Simulation summary

Li$_2$Pt$_3$B (space group P4$_3$32, no. 212) by B3LYP -> average volume per atom 13.6 Å³/atom [experiment: volume = 12.84 Å³/atom (diffraction)]
Y-124 (Y124) by r2SCAN0 -> calculated direct band gap 2.30 eV
thallium(III) oxide (space group Ia-3, no. 206) by vdW-DF3-opt2 -> E$_f$ -0.79 eV per atom [experiment: formation enthalpy = -395 kJ/mol]
Na$_3$Li(SO$_4$)$_2$·6H$_2$O (space group R3c, no. 161) by PBE0 -> bulk modulus B 31 GPa
rock-salt sodium bromide (space group Fm-3m, no. 225) by PBE0 -> bulk modulus B 20 GPa [experiment: bulk modulus = 19.9 GPa (NaCl structure, 298 K, adiabatic)]
NaInTe$_2$ (space group I4/mcm, no. 140), structure from r2SCAN with the rVV10 vdW correction by DD-RSH-CAM with spin-orbit coupling -> calculated bandgap 1.49 eV
L12-ordered Mn$_3$Ir by HSEsol -> length of lattice vector a 3.865 Å [experiment: a = 3.82 Å (cubic, paramagnetic state)]
seligmannite PbCuAsS$_3$ by r2SCANh -> E$_f$ -0.42 eV per atom
K$_2$Ca(CO$_3$)$_2$ (space group R-3m, no. 166) by r2SCAN+D4, Reuss's bound, as under hydrostatic pressure -> bulk modulus B 50 GPa [experiment: bulk modulus = 46.9 GPa (single crystal, 295 K, single-crystal and powder synchrotron XRD in a diamond anvil cell)]
inverse spinel magnesium ferrite (space group Imma, no. 74) by vdW-DF-cx -> net spin moment 0.01 Bohr magnetons per atom [experiment: MgFe2O4 (spinel, Fd-3m): saturation moment per atom = 0.157 μB (extrapolated to 0 K)]
HoIr$_2$ (space group Fd-3m, no. 227) by PBEsol -> E$_f$ -0.81 eV per atom
siderite (iron carbonate) (space group R-3c, no. 167) by revPBE+D3 (remark: D3 may have made this false) -> average volume per atom 9.8 Å³/atom [experiment: volume = 9.77 Å³/atom (diffraction)]
A15 niobium-tin by optB88-vdW -> G (polycrystalline average) 27.9 GPa, polycrystalline elastic modulus E 79.4 GPa, polycrystalline Poisson's ratio ν 0.420, elastic constant C$_{11}$ 219 GPa, elastic constant C$_{12}$ 140 GPa, elastic constant C$_{13}$ 140 GPa [experiment: Young's modulus = 130 GPa (A15, polycrystal, 300 K, reacted layer, about 1-2 at.% Cu, slightly Sn-poor, vibrating reed), C11 = 253.8 GPa (single crystal, 300 K, 24.5 at.% Sn, ultrasonic), C12 = 112.4 GPa (single crystal, 300 K, ultrasonic velocity)]
BaHgSe$_2$ (space group Pmc2$_1$, no. 26) by PBEsol -> length of lattice vector a 4.361 Å, length of lattice vector b 14.741 Å, lattice parameter c 7.536 Å [experiment: a = 4.358, b = 14.881, c = 7.59 Å (153 K, diffraction, on the paper's own axes)]
cubic boron phosphide by PBE0 -> average volume per atom 11.6 Å³/atom [experiment: volume = 11.77 Å³/atom (diffraction)]
wurtzite ZnO (space group P63mc) by rVV10 (remark: without LO-TO splitting) -> highest Γ-point phonon frequency 512 cm⁻¹ [experiment: highest zone-centre phonon = 551.7 cm⁻¹ (single crystal, 10 K, inelastic neutron scattering)]
cesium tetrachlorocuprate (space group Pnma, no. 62) by r²SCAN -> E$_f$ -1.66 eV per atom
B2 TmCd by r2SCANh -> average volume per atom 24.7 Å³/atom [experiment: volume = 24.21 Å³/atom (diffraction)]
double perovskite barium nickel tungstate by B3LYP -> T$_D$ 416 K
L12 TiRh$_3$ by BLYP -> average volume per atom 14.9 Å³/atom [experiment: volume = 13.96 Å³/atom (diffraction)]
CeRhIn$_5$ (space group P4/mmm, no. 123) by rVV10 -> local spin moment on Ce 0.80 μ_B [experiment: ordered moment = 0.59 μB (tetragonal HoCoGa5-type, single crystal, for Ce, neutron diffraction refinement)]
Eu$_3$Sb$_4$S$_9$ (space group Pnma, no. 62) by r2SCAN0 -> calculated bandgap 1.74 eV
β-iron disilicide by MS2 -> local spin moment on Fe 0.00 μ_B
NbN (space group Fm-3m) by B3LYP -> G (polycrystalline average) 129 GPa, polycrystalline elastic modulus E 340 GPa, polycrystalline Poisson's ratio ν 0.320, elastic constant C$_{11}$ 636 GPa, elastic constant C$_{12}$ 153 GPa, elastic constant C$_{13}$ 153 GPa [experiment: shear modulus = 165 GPa (Voigt average of elastic constants measured by neutron scattering), Young's modulus = 360 GPa (cubic, 298 K), Poisson's ratio = 0.26 (sound velocity), C11 = 608 GPa (295 K, neutron scattering), C12 = 134 GPa (295 K, neutron scattering)]